First-principles data

Formula	Symmetry	Method	K0 [GPa]	experimental value
cubic Sc2O3	Ia-3	r²SCANh	187	bulk modulus = 189 GPa (powder, equation of state)